Simulation summary

* ScSbO4 (I-4): revPBE+D3(BJ)-ATM volume per atom 24.0 A^3/atom
* CsBa2AsBr2 (P-6m2), +1.5% biaxial strain in the (0001) plane: GGA-PBEsol volume per atom 40.7 A^3/atom
* hexagonal Bi3Pd4Sb (P-6m2): MACE-MPA-0 (machine-learned potential) volume per atom 22.7 A^3/atom
* tetragonal BaNbO6PbZr (P4mm), pressure: 5 GPa: PET-MAD-S 1.6 (machine-learned potential) volume per atom 13.7 A^3/atom
* B2 TiPt (Pm-3m): r²SCAN volume per atom 15.8 A^3/atom [experiment: volume = 16.26 Å³/atom (diffraction)]
* rock-salt InSe: PBE+D3(BJ) volume per atom 24.7 A^3/atom
* VSnSe4 (P-3m1), no spin: PBE+D3(BJ) volume per atom 22.1 A^3/atom
* 4H-Ag (P63/mmc): GFN1-xTB (tight binding) volume per atom 18.9 A^3/atom [experiment: volume = 18.04 Å³/atom (diffraction)]
* rhombohedral Al2InO6Sc (R3), (11-20) plane strained biaxially by -1%: GGA-PBEsol volume per atom 9.8 A^3/atom
* LiCrIrO4 (P4322): PBE+U volume per atom 10.7 A^3/atom
* orthorhombic CMoN3Ti3 (Amm2), (001) plane strained biaxially by -2%: GFN1-xTB (tight binding) volume per atom 9.2 A^3/atom
* Sn5MgO6 (P4mm): DFT-LDA volume per atom 16.8 A^3/atom